First-principles data

## CdZn2Te3 (space group #156)
PET-OMAD-S (machine-learned potential) results
volume: 30.0 Å³ per atom

## Heusler Co2MnGa (space group Fm-3m)
PBEsol results
ΔHf: -0.25 eV per atom
measured: formation enthalpy = -120 kJ/mol, or -0.312 eV/atom (powder, 298 K, high-temperature direct synthesis calorimetry)

## Cu2S (space group P43212), +0.5% uniaxial strain along [110]
LDA results
remark: doubtful
hole eff. mass (directional harmonic avg.): 1.051 m_0
measured: unstrained Cu2S (γ): hole mass = 0.58 m_e (single crystal, 300 K, thermoelectric power)

## LaCo2As2 (space group I4/mmm)
PBE results
DOS within ~0.2 eV of EF: 0.601 states/eV per atom
spin polarisation near the Fermi level: 3.61 %
maximum atom-resolved spin moment: 0.789 Bohr magnetons
unscreened plasma energy averaged over polarisation directions: 3.829 eV
in-plane Drude plasma frequency: 3.429 eV
c-axis Drude plasma frequency: 4.525 eV

## TaNbCN (space group P-6m2), -1% biaxial strain in the (0001) plane
PBEsol results
DOS within ~0.2 eV of EF: 0.479 states/eV per atom
ΔE vs. the undeformed cell: 5.437 meV atom⁻¹
half-trace of the in-plane stress tensor (compression negative): -7.651 GPa

## half-Heusler TaFeSb, (001) plane strained biaxially by +0.5%
HSE06 results
remark: doubtful: the differences between the cells may be largely numerical noise or rounding
calculated minimum direct band gap: 2.450 eV

## Mg6ZnS7 (space group #166), (0001) plane strained biaxially by -0.75%
PBE results
ε⊥ (normal to the (0001) plane): 0.404 %

## SrHfO3 (space group #74)
PBE results
ΔHf: -3.33 eV per atom
measured: SrHfO3 (monoclinic): formation enthalpy = -1827 kJ/mol, or -3.787 eV/atom

## HfSn3S8 (space group R-3m), +1.5% biaxial strain in the (0001) plane
PET-OMAD-S (machine-learned potential) results
ΔE vs. the undeformed cell: 3.123 meV atom⁻¹
half-trace of the in-plane stress tensor (compression negative): 1.370 GPa

## TiSnGe2O8 (space group #65), lattice fixed to that of HfSnGe2O8
PBEsol results
mean nearest-neighbor separation: 1.953 Å
mean bond length between the Ti site and its 6 nearest neighbours: 1.984 Å

## BaAl2HfO6 (space group #155)
LDA results
calculated minimum direct band gap: 3.167 eV

## MgZnO2 (space group #65)
PBE+D3 results
remark: without LO-TO splitting
highest Γ-point phonon frequency: 590 cm⁻¹

## Ga2CS (space group P3m1)
PET-MAD-S 1.6 (machine-learned potential) results
volume: 16.0 Å³ per atom

## LuTiAl2O6 (space group P4/mmm)
PBEsol results
density ρ: 6.496 g/cc
mean nearest-neighbor separation: 1.954 Å
a-axis lattice constant: 3.631 Å
cell length c: 7.227 Å
mean bond length between the Ti site and its 12 nearest neighbours: 2.550 Å

## V5B2Si (space group #140), (001) plane strained biaxially by +2%
PET-OMat-S (machine-learned potential) results
ΔE vs. the undeformed cell: 13.17 meV atom⁻¹
half-trace of the in-plane stress tensor (compression negative): 9.155 GPa

## PdAu (space group #166), (0001) plane strained biaxially by +1.5%
PBE results
DOS within ~0.2 eV of EF: 0.647 states/eV per atom
avg. Fermi velocity vF: 4.989 10⁵ m/s